{"formula": "B4PAs2Sb", "sg": "R3m, #160", "xc": "r2SCANh", "volume per atom [Å³/atom]": 14.2}
{"formula": "hcp Al", "sg": "P63/mmc", "case": "-1.6% uniaxial strain along [0001]", "xc": "r2SCAN", "volume per atom [Å³/atom]": 15.9, "experimental value": "unstrained Al (Fm-3m): volume 16.60 Å³/atom (diffraction)"}
{"formula": "SC16 aluminium arsenide", "xc": "AM05", "volume per atom [Å³/atom]": 20.9, "experimental value": "AlAs (F-43m): volume 22.67 Å³/atom (diffraction)"}
{"formula": "InAl3P4", "sg": "Pmm2, #25", "xc": "PBEsol", "volume per atom [Å³/atom]": 21.6}
{"formula": "Au6In", "sg": "P4/mmm, #123", "xc": "HSE06", "volume per atom [Å³/atom]": 19.5}
{"formula": "CuGeF6", "sg": "P-1", "case": "-0.5% biaxial strain in the (001) plane", "xc": "SevenNet-0 (machine-learned potential)", "volume per atom [Å³/atom]": 12.6}
{"formula": "MgZnO2", "sg": "R3m, #160", "case": "under an applied pressure of 2 GPa", "xc": "rigid-ion Morse (force field)", "volume per atom [Å³/atom]": 11.7}
{"formula": "CaCo2Si2N", "sg": "I4/mmm", "xc": "r2SCAN", "volume per atom [Å³/atom]": 13.5}
{"formula": "InBiSnS", "sg": "R3m", "xc": "PBEsol", "volume per atom [Å³/atom]": 31.2}
{"formula": "FeSi4", "sg": "Fmmm, #69", "xc": "PBEsol", "volume per atom [Å³/atom]": 13.9}
{"formula": "PbGeSi2O8", "sg": "Immm, #71", "xc": "LDA", "volume per atom [Å³/atom]": 9.6}
{"formula": "Al2CTe", "sg": "I-42d, #122", "xc": "rMS-RPBEl", "volume per atom [Å³/atom]": 18.9}
{"formula": "Ga2Al5P4Sb3", "sg": "R3m, #160", "case": "biaxially strained by +4.5% in the (11-20) plane", "xc": "PBE0+SOC", "volume per atom [Å³/atom]": 25.6}
{"formula": "YCo2P2", "sg": "Fmmm, #69", "xc": "LDA", "volume per atom [Å³/atom]": 13.1}
{"formula": "strontiofluorite (strontium difluoride)", "case": "input space group Pnma, No. 62", "xc": "PBEsol", "volume per atom [Å³/atom]": 16.0, "experimental value": "volume 16.26 Å³/atom (diffraction)"}
{"formula": "Si3GeO8", "sg": "R-3", "xc": "PET-OMat-S (machine-learned potential)", "volume per atom [Å³/atom]": 7.9}
{"formula": "Cd2Sc3InO8", "sg": "R-3m", "case": "-1.2% biaxial strain in the (0001) plane", "xc": "PBEsol", "volume per atom [Å³/atom]": 12.9}
{"formula": "InYSn2", "sg": "P4/mmm, #123", "xc": "vdW-DF", "volume per atom [Å³/atom]": 27.7}
{"formula": "NbTe2", "sg": "R3m", "xc": "optB88-vdW", "volume per atom [Å³/atom]": 28.6, "experimental value": "NbTe2 (C2/m): volume 26.20 Å³/atom (diffraction)"}
{"formula": "WPtCu", "sg": "P4/nmm", "case": "+1% biaxial strain in the (110) plane", "xc": "r2SCAN", "volume per atom [Å³/atom]": 14.3}
{"formula": "ScCu3", "sg": "Fm-3m, #225", "xc": "PBEsol", "volume per atom [Å³/atom]": 13.7}
{"formula": "TaCr7", "sg": "I4/mmm, #139", "xc": "HSE03", "volume per atom [Å³/atom]": 12.0}
{"formula": "Na2Mg2PSb", "sg": "P4mm, #99", "xc": "PET-OMat-S (machine-learned potential)", "volume per atom [Å³/atom]": 24.7}
{"formula": "NaInTiF6", "sg": "P312, #149", "xc": "r2SCAN+SOC", "volume per atom [Å³/atom]": 17.1}
{"formula": "Pb3CdSeTe3", "sg": "Amm2", "xc": "HISS", "volume per atom [Å³/atom]": 33.2}
{"formula": "RbNbSe3", "sg": "Cmc2_1, #36", "xc": "PBEsol", "volume per atom [Å³/atom]": 27.5}
{"formula": "InAl3P2Sb2", "sg": "R3m", "xc": "r2SCAN", "volume per atom [Å³/atom]": 26.1}
{"formula": "La3Te2S", "sg": "C2/m, #12", "xc": "MACE-MPA-0 (machine-learned potential)", "volume per atom [Å³/atom]": 30.9}
{"formula": "Ba3STe2", "sg": "P-3m1", "xc": "PBEsol", "volume per atom [Å³/atom]": 38.3}
{"formula": "iridium monoboride", "sg": "P-6m2, #187", "xc": "r2SCAN", "volume per atom [Å³/atom]": 10.8}
{"formula": "Ag4IrCu", "sg": "I422", "xc": "r2SCAN", "volume per atom [Å³/atom]": 16.9}
{"formula": "Ag5In", "sg": "R32, #155", "xc": "PBEsol", "volume per atom [Å³/atom]": 17.3}